Calculated properties

Compound  Space group  System  Method  Theoretical band-gap energy [eV]  measured
orthorhombic Al3PSb2  Pmm2  at the lattice parameters of Ga3PSb2  HSE  1.02  -
trigonal MgCd3SeTe3  P3m1  [11-20] axis strained uniaxially by +0.75%  HSE  1.39  -
InSbGeS4  R3m  -  HSE  1.22  -
CdPb5Se6  C2/m  -  GGA-PBEsol  0.57  -
La2Pd2ZnHgGa4  C222  -  HISS+SOC  0.00  -
triclinic InAu2AsTe4  P1  -  evGW0@r2SCAN  0.72  -
trigonal CoPdAg2In  P3m1  (0001) in-plane biaxial strain of +0.8%  TASK  0.00  -
Al5P4As  I-4  at 1.5 GPa  RS-DDH  2.18  -
TaNO  C2/m  -2.4% biaxial strain in the (100) plane  DD-r2SCANH  3.72  unstrained TaNO (C2/m): optical gap = 2.15 eV (roughly, at an unstated temperature)
trigonal BaRhAsO6  P312  -  HSE  1.58  -
orthorhombic ordered In0.5Al0.5N  Pmm2  -  HSE  2.02  In0.5Al0.5N (alloy, wurtzite, P63mc): optical gap = 2.56 eV (film, sputtered on sapphire, degenerate n-type 10^20-10^21 cm-3, Burstein-Moss shifted)
tetragonal ZnIn2SnP4  I-42m  -  HSE  1.47  -
orthorhombic Hg2Zn3S4Se  Imm2  -  GGA-PBEsol  0.46  -
tetragonal CdZn2S3  I-4m2  +3% (001) biaxial strain, out-of-plane dimension fixed  evGW0@r2SCAN  2.85  -
tetragonal TaAl  P4/nmm  at the lattice parameters of WAl  HSE  0.00  unstrained TaAl (phase not stated): band gap = 0 eV (metallic, no gap)
cubic Ca2AgIn  Fm-3m  -  HSE12s  0.00  -